First-principles data

According to DFT (PBE), yttrium niobate (P-4m2) has an a of 3.593 Å, a unit-cell edge length c of 5.452 Å, a density ρ of 5.799 g/cm^3, a mean NN distance of 2.097 Å, a minimum first-shell distance around O of 2.019 Å and a maximum first-shell O–neighbour separation r_max of 2.605 Å. Experiment gives YNbO4 (β-fergusonite, C2/c) a density of 5.57 g/cm³ (calculated from cell).
According to DFT (PBEsol), TiZrBa2O6 (P4/mmm) (+1% biaxial strain in the (110) plane) has a volume per atom of 14 Å3/atom.
At the r2SCAN+D3(BJ) level, InGaSSe (R3m) (+3% uniaxial strain along [11-20], other dimensions held) shows a mean NN distance of 2.496 Å, a minimum first-shell distance around Ga of 2.476 Å and a maximum first-shell Ga–neighbour separation r_max of 2.621 Å.
At the HSE06@PBE level, RbAuSe (Cmcm) (+1.6% biaxial strain in the (100) plane) shows a calculated minimum vertical band gap of 2.811 eV.
At the DFT (PBEsol) level, pyrochlore Mn2Y2O7 (-1.5% uniaxial strain along [001]) (remark: doubtful) shows a directionally averaged hole effective mass (harmonic mean) of 1.935 m_e.
At the DFT (PBEsol) level, ZrHfGe2O8 (I-4m2) (-1.5% biaxial strain in the (001) plane) shows a calculated minimum vertical band gap of 4.264 eV.
At the r2SCAN meta-GGA level, TiSr2N2I2 (I4/mmm) (at 10 GPa) (remark: doubtful) shows a directionally averaged hole effective mass (harmonic mean) of 1.158 m_e.
At the DFT-LDA level, GaAlCu2O4 (Imm2) (-0.5% biaxial strain in the (001) plane) shows a calculated minimum vertical band gap of 1.477 eV.
At the DFT-LDA level, GeSb2S4 (I-4m2) (remark: doubtful: it includes the strain energy of another functional's geometry) shows a formation energy per atom of -0.3 eV atom⁻¹.
According to DFT (PBE), CdSrPCl (Pmm2) (on the lattice of CaCdPCl) has an incompressibility of 54 GPa.
According to DFT-LDA, a sheet of Ga3Te2Se (+4.5% biaxial strain in its plane) (remark: doubtful) has an electron affinity χ of 4.3 eV.
At the PET-OMAD-S (machine-learned potential) level, ordered Cd0.5Hg0.5Se (P3m1) (+2.4% uniaxial strain along [1-100]) (remark: without LO-TO splitting) shows a maximum zone-center phonon frequency (no LO-TO splitting) of 179 1/cm.
At the DFT (PBEsol) level, NiCoC2O6 (R-3) shows a net magnetic moment μ of 0.1 μ_B/atom.
At the MACE-MPA-0+D3(BJ) (machine-learned potential) level, ordered In0.25Al0.75As (Pm) shows a volume per atom of 24 Å3/atom.
At the WC level, Ge4S3Se (R-3m) (at 1.5 GPa) shows a volume per atom of 20 Å3/atom.
According to MACE-MPA-0 (machine-learned potential), TaVO4 (Cmmm) (+0.8% biaxial strain in the (001) plane) has a strain-induced change in total energy of 1.308 meV per atom and an average in-plane stress (σxx + σyy)/2 (tensile > 0) of 2.231 GPa.
At the DFT (PBEsol) level, Sn3GeSi2N8 (Imm2) shows an electron effective mass m* of 0.19 m_e.
At the rSCAN level, a free-standing 2D crystal of molybdenum ditelluride shows a calculated minimum vertical band gap of 1.131 eV.
At the DFT (PBEsol) level, MoReTi2S8 (P3m1) shows a net magnetic moment μ of 0.0 μ_B/atom.
According to DFT (PBEsol), ZnPtSeTe (P4/mmm) (-2.4% uniaxial strain along [110]) (remark: doubtful) has a strain-induced change in total energy of 7.727 meV per atom.
According to PBE+D3(BJ), PbTiCSn (Pmm2) has an average DOS within approximately ±0.2 eV of the Fermi level of 0.600 states/eV per atom.
According to DFT (PBEsol), TiPdSn (F-43m) (on the lattice of HfPdSn) has a polycrystalline Poisson's ratio ν (Hill average) of 0.292, a longitudinal sound speed in the polycrystalline material of 4.590 km s⁻¹, a polycrystalline transverse sound velocity of 2.489 km s⁻¹ and a Debye temperature ΘD from the average sound velocity of 301.6 K.
According to PBE+rVV10L, NbTa2N3 (P-62m) has an average DOS within approximately ±0.2 eV of the Fermi level of 0.126 states/eV per atom.
According to DFT (PBEsol), ordered Mg0.5Zn0.5O (P-6m2) has an a of 3.475 Å, a unit-cell edge length c of 4.281 Å, a density ρ of 4.513 g/cm^3, a mean NN distance of 2.006 Å, a minimum first-shell distance around Zn of 2.006 Å and a maximum first-shell Zn–neighbour separation r_max of 2.141 Å.
At the r2SCAN meta-GGA level, a free-standing 2D crystal of InSbTe3 (remark: doubtful) shows an electron affinity χ of 4.5 eV.
According to r2SCAN meta-GGA, HfSnI8 (P2) has a calculated minimum vertical band gap of 0.772 eV.
According to CHGNet 0.3.0 (machine-learned potential), a free-standing 2D crystal of SbVTe4 (+1.5% uniaxial strain in its plane, at right angles to a shortest lattice vector) (remark: doubtful: it relaxed to a cell whose proportions differ from the given one's by over 8%) has a strain-induced change in total energy of 0.193 meV per atom and a uniaxial stress (tension positive) of 0.093 N/m.
At the r2SCAN meta-GGA level, ferric vanadate (Cmcm) (+2.25% shear strain between [001] and [010]) (remark: not the ground state) shows a net magnetic moment μ of 0.8 μ_B/atom.
According to PBE+D3(BJ), W2O3Se3 (Cmm2) (at 0.5 GPa) has a volume per atom of 24 Å3/atom.
According to r2SCAN meta-GGA, Sn2Ag3Pd3 (Pmm2) has a formation energy per atom of -0.2 eV atom⁻¹.
At the GW (G0W0 from PBE) level, boron nitride (P-6m2) (+1% biaxial strain in the (0001) plane) shows a calculated E_gap of 5.9 eV. In the lab, unstrained BN (P-6m2) shows an optical gap of 6.04 eV (deep-UV cryogenic micro-photoluminescence of the exciton).
At the DFT (PBEsol) level, rutile SnO2 (P42/mnm) (+1.2% biaxial strain in the (001) plane) shows an a of 4.830 Å, a unit-cell edge length c of 3.191 Å, a density ρ of 6.724 g/cm^3, a mean NN distance of 2.073 Å, a minimum first-shell distance around O of 2.073 Å and a maximum first-shell O–neighbour separation r_max of 2.092 Å. Measurements on unstrained SnO2 (P42/mnm) find a = 4.74, c = 3.187 Å (powder, room-temperature XRD). Measurements on unstrained SnO2 (cassiterite, P42/mnm) find a density of 7.02 g/cm³ (mean value for mineral).